Simulation summary

r2SCAN+rVV10 run on ordered Na0.5Li0.5VMoO6 (space group No. 12) finished: volume = 12.2 Å³ per atom
r²SCAN run on Al1 Cs1 Ge1 O4 (space group No. 51) finished: volume = 16.8 Å³ per atom
r2SCAN+rVV10 run on As1 Ba4 La1 S4 (space group No. 87) finished: volume = 32.0 Å³ per atom
GGA-PBEsol run on scheelite-type YVO4 finished: volume = 11.6 Å³ per atom [experiment: YVO4 (I41/amd): volume = 13.28 Å³/atom (diffraction)]